monoclinic Y5ScN6 (C2/m), substitutional hafnium on the yttrium site (HfY) (site 3 of 3), 1 out of 15 by r²SCAN => lattice constant a 5.889 Å, lattice constant b 10.20 Å, lattice constant c 5.892 Å, mean distance from the doped site to its 6 nearest neighbours 2.291 Å, change in volume per atom -1.686 %
Y4PtAl3 (Pmm2) by r²SCAN => lattice constant a 3.892 Å, lattice constant b 4.400 Å, lattice constant c 11.30 Å
tetragonal ZnIr2Se4 (I4_1/amd) by r²SCAN => lattice constant a 7.431 Å, lattice constant c 10.51 Å
tetragonal Sc2Te (I4/mmm), substitutional indium on the scandium site (InSc) (5-fold site), 1 out of 20 by r²SCAN => lattice constant a 4.174 Å, lattice constant c 15.93 Å, mean distance from the doped site to its 5 nearest neighbours 3.163 Å, change in volume per atom 2.173 %
α-vanadium(V) oxide, substitutional manganese on the vanadium site (Mn_V), 1 out of 8 by r²SCAN => lattice constant a 3.564 Å, lattice constant b 11.37 Å, lattice constant c 4.407 Å, mean distance from the doped site to its 5 nearest neighbours 1.790 Å, change in volume per atom 0.113 %
CaMgF4 (C2/c) by r²SCAN => lattice constant a 6.908 Å, lattice constant b 10.84 Å, lattice constant c 5.081 Å
rhombohedral Nb3Ru4In (R-3m) by r²SCAN => lattice constant a 4.472 Å, lattice constant c 22.00 Å
monoclinic Mo7Ag (C2/m), substitutional gold on the silver site (AuAg), 1 out of 4 by r²SCAN => lattice constant a 5.479 Å, lattice constant b 8.902 Å, lattice constant c 5.488 Å, mean distance from the doped site to its 14 nearest neighbours 2.923 Å, change in volume per atom 0.060 %
orthorhombic calcium chloride (Pnnm), substitutional bismuth on the calcium site (BiCa), 1 out of 8 by PBEsol (remark: doubtful) => lattice constant a 6.309 Å, lattice constant b 6.333 Å, change in volume per atom 2.447 %
monoclinic SnSi10C (Pm), substitutional aluminum on the silicon site (AlSi) (site 10 of 10), 1 out of 40 by r²SCAN => lattice constant a 6.641 Å, lattice constant b 3.742 Å, lattice constant c 9.323 Å, mean distance from the doped site to its 4 nearest neighbours 2.390 Å, change in volume per atom 0.336 %
tetragonal Sc5Co4Sn (P4/mmm) by PBEsol => lattice constant a 3.064 Å, lattice constant c 17.06 Å, density 6.005 g/cm³, mean distance to the nearest neighbour 2.699 Å, shortest distance between two atoms 2.651 Å
zincblende magnesium selenide, substitutional nickel on the magnesium site (NiMg), 1 out of 27 by r²SCAN => lattice constant a 5.931 Å, mean distance from the doped site to its 4 nearest neighbours 2.434 Å, change in volume per atom -0.795 %
monoclinic Zn3Al2Si3N8 (Pm), substitutional carbon on the nitrogen site (CN) (site 7 of 8), 12.5% C doping by r²SCAN => lattice constant a 5.359 Å, lattice constant b 3.055 Å, lattice constant c 10.31 Å, mean distance from the doped site to its 4 nearest neighbours 1.910 Å, change in volume per atom -0.735 %
Hf2TiSe3Te3 (P3m1) by r2SCAN+D3(BJ) => lattice constant a 3.788 Å, lattice constant c 19.47 Å
delta-AuSn (P6_3/mmc), substitutional silver on the gold site (AgAu), 6.25% Ag doping by r²SCAN => lattice constant a 4.359 Å, lattice constant c 5.593 Å, mean distance from the doped site to its 8 nearest neighbours 2.869 Å, change in volume per atom 0.022 %
beta-cristobalite-type GeO2 (I-42d) by r²SCAN => lattice constant a 5.058 Å, lattice constant c 7.533 Å, density 3.607 g/cm³, mean distance to the nearest neighbour 1.748 Å, shortest distance between two atoms 1.748 Å; vs observed: GeO2 (α, tetragonal, P42/mnm): density 6.239 g/cm³ (293 K)
tetragonal Pd3Ge (I4/mcm), substitutional silver on the palladium site (AgPd) (13-fold site), 1 out of 24 by r²SCAN => lattice constant a 5.445 Å, lattice constant c 8.081 Å, mean distance from the doped site to its 13 nearest neighbours 2.841 Å, change in volume per atom 0.606 %
tetragonal Rh3NiGa2 (P4/mmm) by PBEsol => lattice constant a 2.985 Å, lattice constant c 8.753 Å
NiO2, Cl substituting for O in a sheet, 1 in 24 by r²SCAN => lattice constant a 2.789 Å, height between the outermost atoms 2.651 Å, mean distance from the doped site to its 3 nearest neighbours 2.310 Å, change in area per atom 1.150 %
Ba2ZnGa3Al4 (P-4m2) by r²SCAN => lattice constant a 4.512 Å, lattice constant c 11.06 Å
CuGeP2, (110)-oriented slab, slab thickness of about 8 Å, surface indexed in the ordered cell by PBEsol => lattice constant a 6.445 Å, lattice constant b 6.445 Å, mean distance to the nearest neighbour 2.235 Å, height between the outermost atoms 6.063 Å
tetragonal Zr3Pd2In (P4/mmm), substitutional lead on the indium site (PbIn), 1 out of 4 by r²SCAN => lattice constant a 3.234 Å, lattice constant c 11.41 Å, mean distance from the doped site to its 12 nearest neighbours 3.185 Å
orthorhombic VCr2AlB4 (Pmmm), substitutional manganese on the chromium site (Mn_Cr), 1 out of 8 by r²SCAN => lattice constant a 2.935 Å, lattice constant b 2.935 Å, lattice constant c 8.055 Å, mean distance from the doped site to its 6 nearest neighbours 2.149 Å, change in volume per atom -0.407 %
L11 PtCu (R-3m), substitutional cadmium on the platinum site (CdPt), 25% Cd doping by r²SCAN => lattice constant a 2.776 Å, lattice constant c 12.66 Å, mean distance from the doped site to its 12 nearest neighbours 2.713 Å, change in volume per atom 3.436 %
monoclinic Rh5Pt7 (C2/m), substitutional iridium on the platinum site (IrPt) (next to 6 Pt and 6 Rh), 1 out of 21 by r²SCAN => lattice constant a 11.65 Å, lattice constant b 3.867 Å, lattice constant c 8.700 Å, mean distance from the doped site to its 12 nearest neighbours 2.724 Å, change in volume per atom -0.217 %
tetragonal Ga2SiS (I-42d), substitutional zinc on the gallium site (ZnGa), 1 out of 20 by r²SCAN => lattice constant a 5.541 Å, lattice constant c 11.20 Å, mean distance from the doped site to its 4 nearest neighbours 2.403 Å, change in volume per atom -0.172 %
Cd3ZnSTe3 (R3m) by HSE06 => lattice constant a 4.442 Å, lattice constant c 43.73 Å
epsilon-indium monoselenide, substitutional iron on the selenium site (FeSe) (site 1 of 2), 6.25% Fe doping by r2SCAN+rVV10 => lattice constant a 4.018 Å, lattice constant c 16.28 Å, mean distance from the doped site to its 3 nearest neighbours 2.779 Å, change in volume per atom -3.344 %
orthorhombic CaMoO3 by r²SCAN => lattice constant a 5.577 Å, lattice constant b 7.762 Å, lattice constant c 5.420 Å; vs observed: a = 5.582, b = 7.78, c = 5.451 Å (diffraction, on the paper's own axes)
Ag2WSe4, substitutional vanadium on the tungsten site in a sheet, 1 out of 4 by r²SCAN => lattice constant a 6.005 Å, height between the outermost atoms 2.980 Å, mean distance from the doped site to its 4 nearest neighbours 2.317 Å, change in area per atom -0.799 %
hexagonal Zr2N2Te (P6_3/mmc) by r²SCAN => lattice constant a 3.705 Å, lattice constant c 14.09 Å, density 6.704 g/cm³, mean distance to the nearest neighbour 2.347 Å, shortest distance between two atoms 2.159 Å
LaCu2GaGe (I4mm) by r²SCAN => lattice constant a 4.244 Å, lattice constant c 10.11 Å